With r²SCAN, we obtain for MoSn₂ in Fddd a heat of formation of 0.06 eV/atom. Calculations on NaBa2O6Br in Fm-3m with PBEsol yield a volume of 13.5 Å³ per atom. Calculations on Cd₅S₄Te in I4̄ with Stillinger-Weber (force field) yield a B_0 of 57 GPa. With r²SCAN, we obtain for AlGaNb₂O₈ in Cm (+1% strain along the [001] axis, no transverse cell relaxation) a mean nearest-neighbour distance of 1.878 Å, a minimum distance from O to its nearest neighbors of 1.797 Å and a longest center-to-vertex distance in the O coordination polyhedron of 2.209 Å. Calculations on CsNa₂Sb in R3m with PBEsol yield a volume of 41.6 Å³ per atom. Calculations on Cd₃Cu₂Mn₃ in Immm with r²SCAN yield a volume of 16.4 Å³ per atom. With r²SCAN+rVV10, we obtain for Cu3BiSe4 in P-43m (on the lattice of Cu3BiS4) a N(E) within ~0.2 eV of E_F of 0.363 states/eV per atom. Calculations on Te₂Zr in Pa3̄ with r²SCAN+D3(BJ) yield a heat of formation of -0.77 eV/atom. In experiments on Te2Zr (P-3m1), the formation enthalpy is -294.1 kJ/mol (powder, 298.15 K, fluorine combustion calorimetry). Calculations on Bi₂U in P4/nmm with TASK (remark: not the ground state) yield a N(E) within ~0.2 eV of E_F of 1.084 states/eV per atom, a degree of spin polarisation around E_F of 67.46 % and a maximum spin magnetic moment on a single atom of 2.334 Bohr magnetons. Experimentally, Bi2U (P4/nmm) has an ordered moment of 2.1 μB (for U). With LDA (VWN), we obtain for IrTi₇ in Fm3̄m a calculated E_gap of 0.00 eV. With MACE-MPA-0 (machine-learned potential), we obtain for FeCu12In3 in P4/mmm a B_0 of 115 GPa. Calculations on CsNaSeTe in P3m1 with HSE06 yield a conduction-band effective mass of 0.38 m₀. Calculations on HfNb₃O₈ in Pmmm (-1% uniaxial strain parallel to [100]) with r²SCAN yield a volume of 12.0 Å³ per atom. With rVV10, we obtain for C4Cl4S3 in P-1 a harmonic average of the effective mass of holes over crystal directions of 3.366 m₀. With PBEsol, we obtain for Pr2O3 in P-3m1 (-3.6% biaxial strain in the (11-20) plane) a N(E) within ~0.2 eV of E_F of 2.185 states/eV per atom, a degree of spin polarisation around E_F of 100 %, a maximum spin magnetic moment on a single atom of 1.853 Bohr magnetons, an E_strain of 22.13 meV/atom and an average in-plane normal stress (+ tensile, − compressive) of -6.986 GPa. Calculations on BaCoO₆Ta in P312 with PBEsol yield a net spin moment of 0.22 μB per atom. With r²SCAN+D3(BJ), we obtain for GaSCl in R3m a B_0 of 30 GPa. With HSE06, we obtain for C₂CrN₃Ti₄ in I4mm (remark: not the ground state; doubtful) a volume of 9.5 Å³ per atom. Calculations on Al₂Cu₃NbRh₂ in P3m1 with TM (remark: doubtful: it includes the strain energy of another functional's geometry) yield a heat of formation of -0.21 eV/atom. With LDA, we obtain for GaYZn in Imm2 a N(E) within ~0.2 eV of E_F of 0.601 states/eV per atom. With MACE-MPA-0 (machine-learned potential), we obtain for RbCrVCl6 in P-31c (+1% biaxial strain in the (0001) plane) an E_strain of 0.871 meV/atom and an average in-plane normal stress (+ tensile, − compressive) of 0.457 GPa. With CAM-B3LYP, we obtain for CdSnTe₄Zn₂ in I4̄ (+1.5% (001) biaxial strain) a calculated direct band gap of 4.288 eV. With r²SCAN, we obtain for Al₃Cu₂Rh in P4/mmm (cell parameters taken from Ru₂RhAl₃) a N(E) within ~0.2 eV of E_F of 0.312 states/eV per atom. With r²SCAN+D3(BJ), we obtain for CS₂ in P4₂/mnm (+1.5% (001) biaxial strain) a lowest Γ-point phonon frequency excluding acoustic modes (imaginary reported as negative) of 53.94 cm-1. Calculations on Co₄Ir₃ in Immm (at 9 gigapascals) with LDA (VWN) yield a N(E) within ~0.2 eV of E_F of 1.358 states/eV per atom, a degree of spin polarisation around E_F of 1.07 % and a maximum spin magnetic moment on a single atom of 0.781 Bohr magnetons. With rSCAN, we obtain for H₆MnNaTl in F4̄3m (remark: not the ground state) a net spin moment of 0.33 μB per atom. With r²SCAN, we obtain for Cu₂NiSn in P4/mmm (-3% uniaxial strain parallel to [110]) a N(E) within ~0.2 eV of E_F of 0.398 states/eV per atom, a Fermi velocity averaged over the Fermi surface of 7.707 10⁵ m/s and a uniaxial stress (+ tensile, − compressive) of -6.590 GPa. Calculations on NbNi₄ in I4/m with SevenNet-0 (machine-learned potential) yield a volume of 12.0 Å³ per atom. With r²SCAN, we obtain for scheelite-type BaO₄W (initially I41/a) a heat of formation of -2.88 eV/atom. In experiments on it, the formation enthalpy is -407.7 kcal/mol, or -2.947 eV/atom (298 K). With WC, we obtain for Ga2GeSe5 in Cmcm (remark: doubtful: it includes the strain energy of another functional's geometry) a heat of formation of -0.29 eV/atom. With SevenNet-0 (machine-learned potential), we obtain for Ba3YZn4 in P4/mmm (remark: without LO-TO splitting) a maximum zone-center phonon frequency (no LO-TO splitting) of 115 cm-1. With TASK, we obtain for Mo₃S₂Se₄ in P3m1 a calculated direct band gap of 0.638 eV.